Simulation summary

Crystal, Symmetry, Case, Theory, Result, experiment
Ba2SrS3, Immm, -, PBEsol, computed smallest direct gap 2.202 eV, -
tetragonal ordered Sc0.5In0.5N, I4_1/amd, under biaxial strain of +0.75% in the (001) plane, MN15, computed smallest direct gap 4.386 eV, -
Mg2GeSiN4, I-4, -, evGW@r2SCAN, computed smallest direct gap 5.352 eV, -
orthorhombic Rb2CuAuC4, Pmmm, P = 1 GPa, HSE06, computed smallest direct gap 2.948 eV, -
rhombohedral carbon dioxide, R-3m, P = 3 GPa, DD-PBE0, computed smallest direct gap 12.76 eV, -
YHBrI, P63mc, -2% uniaxial strain along [0001], HSE06+D3, "computed smallest direct gap 4.287 eV; energy relative to the unstrained cell 0.634 meV/atom; uniaxial stress, positive in tension -0.425 GPa", -
tetragonal Sr2H2BrI, P4mm, -, HSE06, computed smallest direct gap 4.689 eV; hole mass (harmonic mean over directions) 0.670 m_e; shear modulus (Hill average) 13.42 GPa; Young's modulus (Hill average) 32.54 GPa; elastic constant C11 63.71 GPa; elastic constant C12 13.40 GPa, -
cubic ruthenium ditelluride, Pa-3, P = 3 GPa, HSE06, computed smallest direct gap 0.992 eV, -
Sr6SSe3Te2, C2/m, -, r2SCAN+rVV10, computed smallest direct gap 2.380 eV, -
cubic K2SnWO6, Fm-3m, -, r2SCAN50, computed smallest direct gap 7.912 eV, -
rhombohedral ordered Ge0.2Si0.8C, R3m, -, HSE06, computed smallest direct gap 3.676 eV, -
tetragonal ordered Ge0.25Si0.75, P-4m2, -, sX-LDA, computed smallest direct gap 0.890 eV, -
monoclinic LaAuSO2, P2_1, -, rMGGAC, computed smallest direct gap 1.859 eV, -
tetragonal HfTiN2O, I4mm, "(110) plane strained biaxially by +1.6%, remaining dimensions unchanged", BLYP+U, computed smallest direct gap 1.729 eV, -
rhombohedral TlBiSTe, R3m, -, DD-RSH-CAM, computed smallest direct gap 0.868 eV, -
rhombohedral ScInS2, R-3m, -, SCAN0, computed smallest direct gap 3.241 eV, -
monoclinic Hf3S4Se2, Cm, -, HSE06, computed smallest direct gap 1.764 eV; hole mass (harmonic mean over directions) 0.331 m_e, -
monoclinic ordered Cs1.5K0.5LiP, Pm, [001]–[010] shear strain: +2.25%, DD-RSH-CAM, computed smallest direct gap 2.001 eV, -
rhombohedral Ca2CdTeO6, R3, -, B3LYP, computed smallest direct gap 4.102 eV, "Ca2CdTeO6 (P21/c): band gap 3.9 eV (powder, diffuse reflectance)"
cubic potassium tantalate, -, initial space group: Pm-3m, PBEsol, computed smallest direct gap 2.746 eV, "smallest direct gap 4.35 eV (single crystal, spectroscopic ellipsometry)"
rhombohedral InGaNAs, R3m, "(0001) plane strained biaxially by -3%, remaining dimensions unchanged", TPSSh, computed smallest direct gap 0.660 eV, -
10H-zinc sulfide, P6_3mc, under biaxial strain of -0.75% in the (11-20) plane, HSE06, computed smallest direct gap 3.420 eV, "unstrained ZnS (zincblende, F-43m): band gap 3.8 eV (direct)"
monoclinic PNO, Cc, "(001) plane strained biaxially by +3%, remaining dimensions unchanged", HSE12s, computed smallest direct gap 7.237 eV, -
rhombohedral K5AuBi2, R-3m, -, HSE06, computed smallest direct gap 0.935 eV, -